{"compound": "rhombohedral PtCoCu2", "space_group": "R3m", "method": "SevenNet-l3i5 (machine-learned potential)", "formation energy [eV per atom]": 0.0}
{"compound": "Cd2Zn6S7Se", "space_group": "Cm", "system": "+1.5% biaxial strain in the (010) plane", "method": "DFT (PBEsol)", "volume [Å³ per atom]": 21}
{"compound": "rhombohedral AlBi2FeO6", "space_group": "R3", "system": "on the lattice of ScBi2FeO6", "method": "DFT (r2SCAN)", "largest spin moment on one atom [μB]": 4.084}
{"compound": "cubic TlO4Cl", "space_group": "F-43m", "system": "+1.5% biaxial strain in the (001) plane", "method": "DFT (LDA)", "remark": "doubtful", "hole mass (harmonic mean over directions) [m_e]": 2.215}
{"compound": "thortveitite-type Mg2As2O7", "method": "SevenNet-0 (machine-learned potential)", "volume [Å³ per atom]": 12, "measured": "volume = 11.77 Å³/atom (diffraction)"}
{"compound": "tetragonal MnNi3Al2", "space_group": "I4/mmm", "system": "I4/mmm order with 67% unlike pairs", "method": "DFT (PBEsol)", "theoretical band gap [eV]": 0.0}
{"compound": "trigonal ordered AlTe0.5Se0.25S0.25", "space_group": "P3m1", "method": "vdW-DF-C09", "formation energy [eV per atom]": -0.6}
{"compound": "CrBr3", "space_group": "R-3", "system": "-1% biaxial strain in the (0001) plane", "method": "r2SCAN+rVV10", "magnetic moment [μB per atom]": 0.8, "measured": "unstrained CrBr3 (layered rhombohedral, R-3): saturation moment per atom = 0.75 μB (magnetization)"}
{"compound": "orthorhombic SnSe", "space_group": "Cmcm", "system": "-1% uniaxial strain along [100]", "method": "rVV10", "lattice constant a [Å]": 4.280, "lattice constant b [Å]": 12.01, "lattice constant c [Å]": 4.373, "density [g/cm³]": 5.843, "mean distance to the nearest neighbour [Å]": 2.769, "shortest distance from Se to its first shell of neighbours [Å]": 2.769, "measured": "unstrained SnSe (orthorhombic distorted rock salt, Pnma): density = 6.18 g/cm³ (300 K)"}
{"compound": "rhombohedral Li2Co3NbO8", "space_group": "R-3m", "system": "-2% uniaxial strain along [1-100]", "method": "PET-MAD-S 1.6+D3(BJ) (machine-learned potential)", "energy relative to the unstrained cell [meV/atom]": 2.297, "uniaxial stress, positive in tension [GPa]": -3.874}
{"compound": "orthorhombic SrYIr4C4", "space_group": "F222", "method": "revPBE", "density of states within about 0.2 eV of the Fermi level [states/eV per atom]": 0.501}
{"compound": "tetragonal Mn3Pt", "space_group": "P-4m2", "method": "DFT (r2SCAN)", "volume [Å³ per atom]": 15, "measured": "Mn3Pt (Pm-3m): volume = 14.08 Å³/atom (diffraction)"}
{"compound": "rhombohedral Mg3GaAlO6", "space_group": "R3m", "system": "+1.5% uniaxial strain along [0001]", "method": "DFT (r2SCAN)", "energy relative to the unstrained cell [meV/atom]": 1.718, "uniaxial stress, positive in tension [GPa]": 3.409}
{"compound": "orthorhombic ordered Mg0.5Cd0.5WO3", "space_group": "Pmn21", "system": "-3.6% biaxial strain in the (010) plane", "method": "DFT (PBE)", "remark": "doubtful: the average over energy may be far from the value at the Fermi level itself, and can even change the other way", "density of states within about 0.4 eV of the Fermi level [states/eV per atom]": 0.358}
{"compound": "Ga4SeS3", "space_group": "P3m1", "system": "+3.6% biaxial strain in the (0001) plane", "method": "PBE+D3(BJ)", "electron effective mass [electron masses]": 0.13}
{"compound": "rhombohedral CuCoOSe", "space_group": "R3m", "method": "DFT (PBE)", "density [g/cm³]": 6.202, "mean distance to the nearest neighbour [Å]": 2.013, "lattice constant a [Å]": 3.259, "lattice constant c [Å]": 18.99}